Computed values

[DFT-PBE] O4 Ti1 Zr1, film, in (100) orientation,, about 10 Å thick, with sulfur in place of the outermost oxygen: calculated smallest direct gap = 2.342 eV
[DFT (LDA)] In1 N4 Sc1 Y2 [R3m, rhombohedral], (112̄0)-oriented surface, 8.4 Å thin film: calculated smallest direct gap = 0.734 eV
[HSE06@PBE] Ca1 Si1 Sr1 [Pnma, orthorhombic], (0 1 0)-oriented surface, 9.8 Å thin film: calculated smallest direct gap = 0.718 eV
[r²SCAN+D3(BJ)] W2S3Te [Pmc21], sheet, 2 layers: calculated smallest direct gap = 0.853 eV
[DFT (LDA)] Mo1 Te4 W1 [Pmmn, orthorhombic], 2D sheet, number of layers: 1: calculated smallest direct gap = 1.179 eV
[DFT-HSE06] Ge2 N2 O1 [Imm2, orthorhombic], (1 1 0)-oriented surface, 8.8 Å thin film: calculated smallest direct gap = 3.143 eV
[DFT-HSE06] diamond-cubic Ge [Fd-3m] (remark: doubtful: the result may owe much to the strain of another method's geometry): calculated smallest direct gap = 0.338 eV
[HSE06@PBE] Cd2 S2 Se1 Zn1 [P3m1, trigonal], (112̄0)-oriented surface, 8.3 Å thin film: calculated smallest direct gap = 2.570 eV
[DFT-r2SCAN] quartz (SiO₂) [P3₂21, trigonal], (0001)-oriented surface, 7.3 Å thin film: calculated smallest direct gap = 4.244 eV [experiment: bulk SiO2 (P42/mnm): optical gap = 8.75 eV (single crystal, 290 K, optical absorption threshold)]
[PBE0+D3(BJ)] Hg1 O2 Zn1 [P3m1, trigonal]: calculated smallest direct gap = 1.022 eV
[PBE+D3] Ga2 S1 Se1 [Cm, monoclinic], 2D sheet, thickness of 4 layers: calculated smallest direct gap = 1.288 eV
[PBE0@PBE] O5 Ta2 [Pmmn, orthorhombic]: calculated smallest direct gap = 5.278 eV [experiment: O5 Ta2 (Amm2): band gap = 4.0 eV (powder, diffuse reflectance)]
[DFT-PBE] Al1 N1 O4 [I4̄, tetragonal], (1 0 0)-oriented surface, 6.9 Å thin film: calculated smallest direct gap = 2.300 eV
[PBE0@PBE] Hf1 O4 Zr1 [P2₁, monoclinic], (0 0 1)-oriented surface, 5.2 Å thin film: calculated smallest direct gap = 5.308 eV
[HSE06@PBE] S1 Se1 W1 [Cm, monoclinic], 2D sheet, number of layers: 1: calculated smallest direct gap = 2.204 eV [experiment: S1 Se1 W1 (alloy, P63/mmc): optical gap = 1.77 eV (1 layer, micro-photoluminescence peak)]
[HSE06@PBE] F3 Na1 Zn1 [Pnma, orthorhombic], (0 0 1)-oriented surface, 8.1 Å thin film: calculated smallest direct gap = 6.123 eV